Computed values

## CaHfO2(OH)2 in Pnc2, no spin
r2SCAN+rVV10 results
ρ: 5.68 g/cm^3
E_coh: 5.81 eV/atom

## strontium cadmium hafnium oxide (SrCdHf₂O₆) in R3, no. 146
r2SCAN+rVV10 results
magnetic moment: 0.00 μ_B/atom

## Mn3HF5 in Pmn21
r2SCAN+U results
bulk modulus B: 82 GPa

## magnesium manganese silicide (MgMnSi₂) in Pnma, no. 62
r2SCAN results
E_f: -0.07 eV/atom

## orthorhombic CrNa₂O₄
PBE+U results
E_f: -2.02 eV/atom
experiment: formation enthalpy = -317.6 kcal/mol (298 K)

## RbBrF4 in I4/mcm
r2SCAN+rVV10 results
mean atomic volume: 18.9 Å³/atom

## MgCl₂O₈ in C2/m, no. 12
r2SCAN results
mean atomic volume: 13.9 Å³/atom
experiment: MgCl2O8 (P21/c): volume = 12.82 Å³/atom (296 K, diffraction)

## manganese nickel phosphide (MnNiP) in P4/nmm, no. 129
PBE results
mean atomic volume: 11.8 Å³/atom